Computed values

| formula | symmetry | system | method | remark | result | experiment |
|---|---|---|---|---|---|---|
| Cd4STe3 | Cm | - | PET-OMat-S (machine-learned potential) | - | min. optical phonon freq. at Γ (imag. as negative) 28.04 cm⁻¹ | - |
| Zn3AgSc3Si2 | P-62m | - | GGA-PBEsol | - | second-order elastic constant C33 183.1 GPa; second-order elastic constant C44 86.16 GPa; Poisson's ratio (Hill) 0.239; longitudinal sound speed in the polycrystalline material 5.992 km/s; shear sound speed (polycrystalline) 3.507 km/s; ΘD (elastic) 454.5 K | - |
| Zn3CaO4 | P-4m2 | - | MACE-MPA-0+D3(BJ) (machine-learned potential) | - | second-order elastic constant C44 20.77 GPa; Poisson's ratio (Hill) 0.406; longitudinal sound speed in the polycrystalline material 5.399 km/s; shear sound speed (polycrystalline) 2.144 km/s; ΘD (elastic) 304.8 K | - |
| sodium lutetium sulfide | R-3m | - | r²SCAN | - | unit cell dimension a 3.885 Å; lattice constant c 19.82 Å; calculated density 5.038 g/cc; average distance from each atom to its closest neighbor 2.739 Å; average distance between Na and its 6 nearest neighbours 2.889 Å | a = 3.887, c = 19.706 Å (293 K, diffraction) |
| Cs2TeI4 | I4/mmm | - | HISS | - | electron effective mass m* 0.55 m0 | - |
| rock salt lead(II) selenide | Fm-3m | uniaxial [111] strain of -2.4% | DFT-LDA | without LO-TO splitting | ω_max(Γ) 66 cm⁻¹ | unstrained PbSe (Fm-3m): zone-centre TO phonon 5.4 meV (far-infrared reflection) |
| AgCu7 | Fm-3m | - | r²SCAN | without LO-TO splitting | ω_max(Γ) 265 cm⁻¹ | - |
| face-centered cubic palladium | - | +1.5% (111) biaxial strain, out-of-plane dimension fixed | GGA-PBEsol | - | ab-plane electron-phonon resistivity at 300 K 9.272 micro-ohm cm; phonon-limited electrical resistivity ρc at 300 K 8.780 micro-ohm cm; electron-phonon coupling strength λ 0.360; electronic mean free path at T = 300 K 6.974 nm | unstrained Pd (Fm-3m): resistivity 10.8 μΩ cm (293 K); unstrained Pd (fcc, Fm-3m): resistivity 10.5 μΩ cm (273 K, conductivity) |
| thorium nitride bromide | P4/nmm | -1.5% (001) biaxial strain, out-of-plane dimension fixed | HSE | doubtful: it relaxed to a cell whose proportions differ from the given one's by over 8% | calculated Eg (direct) 4.078 eV; strain energy Es 6.539 meV atom⁻¹; direction-averaged in-plane stress σip (positive for tension) -2.987 GPa | - |
| CdCa2SeO6 | R-3 | - | r²SCAN | without LO-TO splitting | ω_max(Γ) 712 cm⁻¹ | - |
| WZn2MgAs4 | I-42m | - | SOGGA11 | - | calculated VBM–CBM gap 0.00 eV | - |
| ε-Cu3Sn | Pmmn | -0.8% biaxial strain in the (001) plane | r²SCAN | - | V/N 14.0 Å³ per atom | unstrained Cu3Sn (Pmmn): volume 14.05 Å³/atom (diffraction) |
| Ba6PtAg | Amm2 | - | GGA-PBEsol | - | heat of formation -0.27 eV atom⁻¹ | - |
| magnesium germanium nitride | I-42d | -2.4% (110) biaxial strain | HSE | - | calculated Eg (direct) 4.149 eV | MgGeN2 (Pna21): band gap 4.28 eV (film, optical transmittance) |
| Al4Pt2Ru | R-3m | uniaxial [0001] strain of -1% | PET-OMAD-S (machine-learned potential) | - | V/N 14.9 Å³ per atom | - |
| ZnPt2Au | I-4m2 | -3% (001) biaxial strain | GGA-PBEsol | - | min. optical phonon freq. at Γ (imag. as negative) 86.09 cm⁻¹ | - |
| Zr3Hf | Pmm2 | - | rVV10 | doubtful | average electron speed at the Fermi level 2.874 10⁵ m/s | - |
| IrSr2H5 | I4mm | uniaxial [001] strain of +2.4% | PET-OMAD-S (machine-learned potential) | - | min. optical phonon freq. at Γ (imag. as negative) 113.5 cm⁻¹ | - |
| Pb2Sn2Ni | Immm | - | SOGGA11 | - | V/N 26.3 Å³ per atom | - |
| Cd5MgS6 | Cm | -1.2% (010) biaxial strain | r2SCAN+rVV10 | - | strain energy Es 1.913 meV atom⁻¹; direction-averaged in-plane stress σip (positive for tension) -1.030 GPa | - |
| CuNi4Sc | F-43m | - | r2SCAN+rVV10 | - | calculated VBM–CBM gap 0.00 eV | - |
| Ga3AgLa2 | Cm | - | r²SCAN | - | ρ(300 K) 69.6 micro-ohm cm | - |
| Cu3AsS4 | P-43m | - | PBEsol+D3 | - | V/N 17.6 Å³ per atom | Cu3AsS4 (Pmn21): volume 18.46 Å³/atom (diffraction) |
| Ca3PI3 | Pm | on the lattice of Cd3PI3 | r²SCAN | - | average distance from each atom to its closest neighbor 2.875 Å; average distance from the Ca site to its first coordination shell 2.695 Å | - |